DFT results

formula, symmetry, system, method, remark, result, experiment
monoclinic Al2Ti2GeO9, "C2/m, #12", "P(O) (site 3 of 7), 1 in every 18 substituted", HSE06, doubtful, theoretical largest Eg near the Fermi energy 0.637 eV; net spin magnetic moment per cell 0.333 μ_B; highest spin magnetic moment among all atomic sites 0.175 μ_B, -
orthorhombic Al4P3As, "Amm2, #38", "neutral P(i), 32-atom simulation cell, with respect to the elemental phases", GGA-PBEsol, -, defect formation enthalpy ΔHf 2.99 eV, -
orthorhombic K2AgAuZrS4, "C222, #21", -, MS1, doubtful: it includes the strain energy of another functional's geometry, energy relative to the composition-weighted average of K2Ag2ZrS4 and K2Au2ZrS4 in their C222 forms 1.100 meV atom⁻¹, -
tetragonal scheelite bismuth vanadate, "I4_1/a, #88", -, HSE06, -, unit-cell edge length a 5.110 Å; c 11.63 Å; theoretical density 7.084 g cm⁻³; mean nearest-neighbour distance 1.830 Å; average bond length from Bi to its 8 closest atoms 2.456 Å, "a = 5.147, c = 11.722 Å (tetragonal scheelite type); BiVO4 (pucherite, Pbcn): density = 6.63 g/cm³ (calculated from unit cell, X-ray)"
trigonal LaAuZnAs2, "P3m1, #156", "(11-20) surface, 6.5 Å thick film", vdW-DF2, -, ionization energy 4.16 eV, -
monoclinic CaLa3Fe4O12, "Pm, #6", "neutral La(Fe) (site 2 of 2), supercell size: 40 atoms", r²SCAN, -, average displacement of first-nearest-neighbor atoms away from the defect site 0.234 Å; maximum atomic displacement in the host lattice 0.543 Å, -
MgLa2HfO6, -, "(11-20) film, about 11 Å thick, with Se for the outermost O", HSEsol+SOC, -, theoretical minimum direct energy gap 3.638 eV, -
Mg2AuAg, -, "(110) surface slab, ~9 Å thick", GGA-PBEsol, -, unit-cell edge length a 4.619 Å; unit cell dimension b 6.532 Å; mean nearest-neighbour distance 2.776 Å; separation of the outermost nuclei along the surface normal 7.034 Å, -
La2PdAl6, -, "(10-10) surface slab, ~10 Å thick, indexed on the ordered crystal's axes, outermost Al replaced by Zn", GGA-PBEsol, -, mean nearest-neighbour distance 2.670 Å; separation of the outermost nuclei along the surface normal 8.814 Å; substituent–host NN distance in the slab 2.540 Å, -
Bi4Sb2Se9, P-1, -, HSE12, -, theoretical Eg 0.91 eV, -
trigonal Sr3ScTa2O9, "P-3m1, #164", "neutral Sc(Sr) (site 1 of 2), 30-atom simulation cell, with respect to the elemental phases", HSE06, doubtful: it includes the strain energy of another functional's geometry, defect formation enthalpy ΔHf 3.54 eV, -
tetragonal SrGa6, "P4/mmm, #123", "neutral H(i), supercell size: 28 atoms", BEEF-vdW, -, electronic density of states near the Fermi level (within about 0.4 eV) 0.313 states/eV per atom, -
Heusler CeCu2In, -, -, GGA-PBEsol, -, mean atomic volume 18.3 A^3/atom, volume = 19.57 Å³/atom (diffraction)
orthorhombic Nb2Co3Cu, "Ama2, #40", "(010) surface, 8.2 Å thick film", r²SCAN, -, net magnetic moment μ 0.92 μB per atom, -
monoclinic Be2Zn4TeSe5, "Cm, #8", -, PET-OMAD-S+D3(BJ) (machine-learned potential), -, mean atomic volume 20.8 A^3/atom, -
rhombohedral Co4NiAl3, "R3m, #160", "(11-20) surface, 6.5 Å thick film", r²SCAN, -, net magnetic moment μ 0.96 μB per atom, -
monoclinic K3ScF6, "C2/m, #12", -, r²SCAN+rVV10, -, electron effective mass m* 0.60 m_0, -
trigonal MgZn7S7Se, "P3m1, #156", "N(S) (site 6 of 7), 1 in every 21 substituted", GGA-PBEsol, -, substitution energy E_sub 3.28 eV, -
cubic FeSeS, "P2_13, #198", "(001) surface, 13.8 Å thick film", HSE06, -, mean nearest-neighbour distance 2.250 Å; z_max − z_min of the slab's atomic positions 12.64 Å; shortest interatomic distance 2.216 Å, -
tetragonal InGaS2, "I4/mcm, #140", "Cd(Ga), 1 in every 8 substituted", AM05, -, electronic density of states near the Fermi level (within about 0.4 eV) 0.206 states/eV per atom, -
monoclinic NiCu2Al2, "Cm, #8", -, r²SCAN, -, shortest interatomic distance 2.481 Å, -
orthorhombic PbCdSn2TeSe3, "Pmmm, #47", -, r²SCAN, -, mean atomic volume 27.9 A^3/atom, -
rhombohedral RhSb3Se8, "R-3m, #166", -, r²SCAN+D3(BJ), -, electronic density of states near the Fermi level (within about 0.4 eV) 0.379 states/eV per atom, -
Fe2CoNi4, I4/mmm, -, BEEF-vdW, -, electronic density of states near the Fermi level (within about 0.2 eV) 1.231 states/eV per atom; spin polarization near the Fermi level -73.11 %; highest spin magnetic moment among all atomic sites 2.615 μ_B, -
WO3, P-421m, "Au substituting for W, 12.5% Au", EV93, -, highest spin magnetic moment among all atomic sites 0.095 μ_B, -
orthorhombic BaCa3Ge2, "Pmc2_1, #26", "(110) surface, 8.6 Å thick film", HSE06, -, E_surf 0.66 J/m2, -
orthorhombic YNiGe3, "Cmmm, #65", "(100) surface, 6.1 Å thick film", HISS, doubtful: it includes the strain energy of another functional's geometry, E_surf 1.37 J/m2, -
cubic Pd2AuBi, "Fm-3m, #225", "(110) surface, 4.6 Å thick film", GGA-PBEsol, doubtful, electronic density of states near the Fermi level (within about 0.2 eV) 0.713 states/eV per atom, -
orthorhombic Ag2SiS3, "Cmc2_1, #36", "(100) surface, 11.4 Å thick film", GGA-PBEsol, -, electron affinity 4.04 eV, -
monoclinic AuHgS, "C2/m, #12", "(001) surface, 6.5 Å thick film", HSE12, -, theoretical Eg 0.00 eV, -
hexagonal Zn3S2Se, "P6_3mc, #186", -, DD-r²SCANH, -, theoretical largest Eg near the Fermi energy 3.307 eV; theoretical E_gap (HOMO-LUMO) 3.307 eV, -
tetragonal Mg7InSn2, "I4/mmm, #139", "neutral Mg(Sn), supercell size: 30 atoms", GGA-PBEsol, -, electronic density of states near the Fermi level (within about 0.4 eV) 0.324 states/eV per atom, -